DFT results

crystal & symmetry & system & theory & remark & result & measured \\
\hline
Zn3S2Se & Cmc21 & - & r2SCAN0 & - & calculated minimum direct band gap 4.170 eV & - \\
Li$_2$BeSi & F-43m, No. 216 & - & GW (G₀W₀@HSE06) & - & calculated minimum direct band gap 1.581 eV & - \\
Lu$_2$Y$_2$GaN$_5$ & R-3m, No. 166 & - & optB88-vdW & doubtful: the cell isn't fully relaxed & calculated minimum direct band gap 1.176 eV & - \\
NaGaP2Se3S3 & P1 & - & r2SCAN+D3(BJ) & - & calculated minimum direct band gap 2.031 eV & - \\
Pb$_3$ZnSTe$_2$Se & Pm, No. 6 & -2.4% uniaxial strain along [001] & HSE06 & - & calculated minimum direct band gap 1.235 eV; E(ε) − E(0) 1.544 meV per atom; uniaxial normal stress (compression negative) -0.666 GPa & - \\
ordered Mg$_{0.8}$Zn$_{0.2}$O & I4/m, No. 87 & +0.5% biaxial strain in the (100) plane & LDA & - & calculated minimum direct band gap 4.056 eV & - \\
La2CaTiO6 & R-3 & - & HSE06 & - & calculated minimum direct band gap 5.070 eV & - \\
BaSrZrS4 & P21/m & on the lattice of BaSrTiS4 & HSE06 & - & calculated minimum direct band gap 3.233 eV & - \\
scandium phosphate (ScPO$_4$) & P2$_1$/c, No. 14 & on the lattice of ScSbO4 & GW (G₀W₀@HSE06) & - & calculated minimum direct band gap 4.704 eV & - \\
epsilon-indium monoselenide & - & +0.8% uniaxial strain along [0001] & LDA & - & calculated minimum direct band gap 0.260 eV & unstrained InSe (P-6m2): band gap 1.31 eV (4 K, near-band-edge photoluminescence peak) \\
HgSnS$_2$ & P6$_3$mc, No. 186 & - & r2SCAN+rVV10 & - & calculated minimum direct band gap 1.191 eV & - \\
AlLiMg$_2$Se$_4$ & No. 8 & - & LDA+SOC & - & calculated minimum direct band gap 1.658 eV & - \\
K2InBr5 & C2 & - & LDA & - & calculated minimum direct band gap 2.668 eV & - \\
GeSi3 & I-42d & +3% uniaxial strain along [100], other dimensions held & LC-ωPBE & - & calculated minimum direct band gap 5.167 eV; E(ε) − E(0) 10.30 meV per atom; uniaxial normal stress (compression negative) 5.445 GPa & - \\
chalcopyrite zinc germanium arsenide & - & -1% uniaxial strain along [100] & evGW0@r2SCAN & - & calculated minimum direct band gap 1.200 eV & unstrained ZnGeAs2 (I-42d): band gap 1.15 eV \\
magnesium nitride (Mg$_3$N$_2$) & R-3c, No. 167 & -0.5% uniaxial strain along [0001] & DD-PBE0 & - & calculated minimum direct band gap 2.411 eV & unstrained Mg3N2 (anti-bixbyite, Ia-3): band gap 2.8 eV \\